Computed values

HSE06 gives jalpaite CuAg3S2 a theoretical electronic band gap of 1.06 eV. Experimentally, it has a band gap of 1.05 eV (jalpaite, 298 K, direct).
B3LYP predicts that orthorhombic InYBa2Te5 (#36) has a cell parameter a of 4.623 Å, a unit-cell parameter b of 20.949 Å and a c-axis lattice parameter of 14.685 Å. When InYBa2Te5 (Cmc21) is measured, a = 4.514, b = 20.087, c = 14.093 Å (153 K, X-ray diffraction, on the paper's own axes).
vdW-DF2 gives ZrSiS (P4/nmm) (remark: without LO-TO splitting) a highest Γ-point phonon frequency of 319 cm^-1. In experiments on ZrSiS (P4/nmm), the highest zone-centre phonon is 347 cm⁻¹ (tetragonal PbFCl-type, single crystal, 300 K, Raman spectroscopy).
revPBE+D3 gives hexagonal Co3CeB2 (#191) a P-wave velocity of 6.73 km s⁻¹, a transverse acoustic velocity of 3.81 km s⁻¹ and a Debye temperature θ_D of 573 K. When Co3CeB2 (P6/mmm) is measured, the Debye temperature is 278 K (calorimetric, specific heat).
AM05 predicts that rhombohedral trinickel tellurate (#146) has a P-wave velocity of 6.57 km s⁻¹, a transverse acoustic velocity of 3.35 km s⁻¹ and a Debye temperature θ_D of 514 K.
vdW-DF2 predicts that orthorhombic Sn2Ga2S5 (#33) has a cell parameter a of 13.117 Å, a unit-cell parameter b of 6.551 Å and a c-axis lattice parameter of 11.328 Å. In the lab, it shows a = 12.41, b = 6.22, c = 10.88 Å (diffraction, on the paper's own axes).
LDA predicts that monoclinic calcium metavanadate (#12) has a clamped-ion dielectric permittivity ε(∞) of 4.24.
PBE+D3 gives rutile manganous fluoride (remark: D3 may have made this false) a highest Γ phonon frequency (with NAC) of 467 cm^-1.